DFT results

Pd₄NiCuSn₂ [No. 47] | HISS | volume 15 Å^3/atom
Ba₃HfZr₂Sb₆ [No. 12] | DFT (r2SCAN) | N(E) within ~0.4 eV of EF 0.224 states/eV per atom | Hill shear modulus 29.13 GPa | VRH Young's modulus 73.82 GPa | isotropic Poisson ratio (VRH) 0.267 | speed of sound (longitudinal, polycrystalline) 3.789 km/s | polycrystalline transverse sound velocity 2.135 km/s
FeIr₄Si₂ [No. 166] | PET-OMat-S (machine-learned potential) | E_f -0.4 eV atom⁻¹
CoPtPd₂ [No. 25] | HSEsol | volume 14 Å^3/atom
coesite (SiO2) [C2/c] | SevenNet-0 (machine-learned potential) | volume 12 Å^3/atom [measured: volume = 12.71 Å³/atom (diffraction)]
UPd4Sn [F-43m] | hybrid DFT (HSE06) (remark: doubtful) | volume 18 Å^3/atom
Ba₃CaS₄ [No. 51] | DFT (r2SCAN) | volume 31 Å^3/atom
TaWNb₂Si₄As₄ [No. 107] | DFT (r2SCAN) | bulk modulus K 170 GPa